Computed values

1. Zr3Cu2Al4 in C2/m: DFT (r2SCAN) mean net atomic charge of Zr from Bader analysis 1.26 e, mean net atomic charge of Cu from Bader analysis -1.79 e, mean net atomic charge of Al from Bader analysis -0.05 e
2. CoPd6Zn in P4/mmm, #123: DFT (r2SCAN) slope of ln(magnetic moment) vs. ln(volume) 0.55, hydrostatic bulk modulus 172 GPa
3. K2PaMoO6 in I4/mmm, #139: hybrid DFT (HSE06) calculated smallest direct gap 1.52 eV
4. Ca2ZnSn2 in C2/m, #12: DFT (r2SCAN) second-order elastic constant C44 30.5 GPa, second-order elastic constant C55 33.9 GPa, second-order elastic constant C66 26.0 GPa, second-order elastic constant C15 4.2 GPa, second-order elastic constant C25 5.3 GPa, second-order elastic constant C35 -3.4 GPa
5. La2Pm3PuN6 in C2/m: DFT (r2SCAN) absolute local spin moment on Pu with SOC included and 4f moments omitted 3.82 μB
6. Zr2Ir in I4/mcm, #140: DFT (r2SCAN) (remark: metallic, and in good metals electrons carry most of the heat) electronic thermal conductivity at 300 K from the Wiedemann–Franz law (PBEsol+SOC) 4.1 W m⁻¹ K⁻¹, K/G 4.19, longitudinal sound velocity vL 4.26 km s⁻¹, transverse sound velocity 1.81 km s⁻¹, average acoustic velocity 2.05 km s⁻¹, ΘD 224 K, minimum phonon thermal conductivity 0.59 W m⁻¹ K⁻¹ [expt.: Debye temperature = 209 K (tetragonal CuAl2 type, calorimetric, low-temperature specific heat)]
7. AgCo4Se8 in F-43m, #216: DFT (r2SCAN) V/N 19.6 A^3/atom
8. SrGeSeO6 in P-31c, #163: DFT (r2SCAN) magnitude of e²qQ/h at the O site 8.58 MHz, highest-frequency O NQR line 2.41 MHz
9. TlCu2RuCl8 in P-1, #2: r²SCAN+U+rVV10 mean net atomic charge of Tl from Bader analysis 0.81 e, mean net atomic charge of Cu from Bader analysis 0.82 e, mean net atomic charge of Ru from Bader analysis 1.40 e, mean net atomic charge of Cl from Bader analysis -0.48 e
10. AsI in C2/m: r²SCAN+rVV10 shifted to the HSE06 gap calculated absorption onset energy minus bandgap 0.09 eV, direct absorption edge (α = 10 μm⁻¹) 2.02 eV, 589 nm absorption coefficient due to k-conserving transitions 22 per μm, theoretical maximum power conversion efficiency of a 0.5 μm thick solar cell from direct absorption 29.2 %
11. Cu2SiO3 in Cmc21: DFT (r2SCAN) ⟨V_Bader⟩(Cu) 13.1 Å3, ⟨V_Bader⟩(Si) 2.8 Å3, ⟨V_Bader⟩(O) 14.2 Å3
12. NaUI4Br2 in C2, #5: r²SCAN+U U spin moment magnitude (with SOC) 1.29 μB
13. Sr2La2MgMnO8 in Pmm2, #25: r²SCAN+U La 5d electron count per atom (filled states) 1.2, DOS-weighted average of E − E_VBM over occupied La 5d states -2.16 eV, La 4f electron count per atom (filled states) 0.2, DOS-weighted average of E − E_VBM over occupied La 4f states -1.38 eV, Mn 3d electron count per atom (filled states) 4.8, DOS-weighted average of E − E_VBM over occupied Mn 3d states -3.68 eV
14. CdI2-type TiCl2: r²SCAN+U+rVV10 magnetic moment 0.00 μB/atom
15. Cs2LiSrCl5 in Cmc2_1, #36: r²SCAN + SOC spin splitting ΔEVB 0.00 meV, conduction-band spin splitting Δc 0.00 meV
16. Ce3GaBr3 in Pm-3m, #221: r²SCAN+rVV10 formation energy -1.48 eV per atom
17. NiPd5Cu2 in Pbam: r²SCAN + SOC orbital magnetic moment of nickel with spins along the a axis 0.068 μB, Ni orbital magnetic moment (spin quantization axis along b) 0.073 μB
18. LaNiSn2 in Cmcm, #63: DFT (r2SCAN) Sn 5s electron count per atom (filled states) 1.4, normalized first moment of the occupied Sn 5s projected density of states about EF -7.75 eV, Sn 5p electron count per atom (filled states) 2.8, normalized first moment of the occupied Sn 5p projected density of states about EF -2.88 eV
19. rock-salt ScP in Fm-3m, #225: DFT (r2SCAN) (remark: metallic, and in good metals electrons carry most of the heat) electron thermal conductivity ke at 300 K (WF law) 47 W m⁻¹ K⁻¹, K/G 1.47, longitudinal sound velocity vL 7.65 km s⁻¹, transverse sound velocity 4.57 km s⁻¹, average acoustic velocity 5.06 km s⁻¹, ΘD 566 K, minimum phonon thermal conductivity 1.3 W m⁻¹ K⁻¹
20. Ta7Ru6B8 in P6/m: DFT (r2SCAN) calculated Eg 0.00 eV
21. C10H13N5OS in C2, #5: r²SCAN+rVV10 C 2p electron count per atom (filled states) 2.6, DOS-weighted average of E − E_VBM over occupied C 2p states -5.83 eV, H 1s electron count per atom (filled states) 0.6, DOS-weighted average of E − E_VBM over occupied H 1s states -6.65 eV, O 2p electron count per atom (filled states) 4.2, DOS-weighted average of E − E_VBM over occupied O 2p states -5.00 eV
22. CuBO2 in I-42d, #122: DFT (r2SCAN) Vzz at the Cu nucleus 5.98 ×10²¹ V/m², asymmetry parameter η of the Cu EFG tensor 0.00, magnitude of e²qQ/h at the Cu site 31.8 MHz, highest-frequency Cu NQR line 15.9 MHz, Vzz at the B nucleus -0.078 ×10²¹ V/m², asymmetry parameter η of the B EFG tensor 0.00
23. Ca2Mg3Cd in P6_3/mmc, #194: DFT (r2SCAN) bare Drude plasma energy 3.95 eV, lowest principal unscreened plasma frequency 3.82 eV, position of the lowest plasmon resonance 10.04 eV, Q_LSP (−ε′/ε″) at 633 nm 1.8, solar absorptance αs (opaque) 24 %, light transmittance τv of a 10 nm layer 39 %
24. Ba4SrIn5 in P4/mmm, #123: DFT (r2SCAN) PDOS(EF) of barium 5d orbitals per eV per atom of Ba 0.085, PDOS(EF) of strontium 4d orbitals per eV per atom of Sr 0.10, PDOS(EF) of indium 5s orbitals per eV per atom of In 0.007, PDOS(EF) of indium 5p orbitals per eV per atom of In 0.11
25. V9GaGeSi in Pmm2, #25: DFT (r2SCAN) DOS at EF 1.13 per eV per atom
26. Sr2FeInO5 in Cmc21: r²SCAN+U V/N 13.7 A^3/atom
27. NaAg2SeCl8 in P2/m, #10: hybrid DFT (HSE06) calculated smallest direct gap 0.49 eV
28. Mg2Co3Cu in R-3m, #166: DFT (r2SCAN) bulk modulus 111 GPa
29. Ca2Mg2PuN4 in C2/m: DFT (r2SCAN) Vzz at the Ca nucleus 5.36 ×10²¹ V/m², asymmetry parameter η of the Ca EFG tensor 0.15, magnitude of e²qQ/h at the Ca site 5.29 MHz, highest-frequency Ca NQR line 1.13 MHz, Vzz at the Mg nucleus -2.23 ×10²¹ V/m², asymmetry parameter η of the Mg EFG tensor 0.50
30. HfCo4Al in F-43m, #216: DFT (r2SCAN) V/N 12.8 A^3/atom
31. C10H6O2S2 in P21/c: r²SCAN+rVV10 E above hull 273 meV per atom, cohesive energy (E_coh) 5.23 eV per atom, D_calc 1.67 g/cc
32. Cu3Co9O16 in R3m, #160: r²SCAN+U Cu–O nearest-neighbor distance 1.88 angstrom, Co–O nearest-neighbor distance 1.90 angstrom